First-principles data

Au [Im-3m]
functional: MACE-MPA-0 (machine-learned potential)
volume: 18 Å³/atom
measured: Au (Fm-3m): volume 16.96 Å³/atom (diffraction)

trigonal B6AsP2Sb3 [P31m]
functional: SevenNet-l3i5 (machine-learned potential)
volume: 15 Å³/atom

monoclinic FePdSi2 [P2_1]
functional: MACE-MPA-0 (machine-learned potential)
volume: 12 Å³/atom

AuCu3-type LuGa3
functional: PBE
volume: 19 Å³/atom
measured: volume 18.11 Å³/atom (diffraction)

tetragonal NaAgSc2Te4 [P4/mmm]
functional: PET-MAD-S 1.6 (machine-learned potential)
volume: 27 Å³/atom

WSiC2 [P63mc]
functional: SevenNet-l3i5 (machine-learned potential)
volume: 11 Å³/atom

tetragonal PtRhNiAl3 [P4mm]
functional: PBE
volume: 13 Å³/atom

monoclinic Al3Ga3As4Sb2 [Cm]
functional: PBE
volume: 26 Å³/atom

ZnTe
functional: PBE
volume: 29 Å³/atom
measured: volume 28.22 Å³/atom (diffraction)

wurtzite CuCl
functional: LDA
volume: 18 Å³/atom
measured: volume 21.25 Å³/atom (diffraction)

monoclinic ordered Si0.75Ge0.25 [Cc]
functional: PET-OMAD-S (machine-learned potential)
volume: 19 Å³/atom

monoclinic Mg3SbAs [C2/m]
functional: PET-MAD-S 1.6 (machine-learned potential)
volume: 24 Å³/atom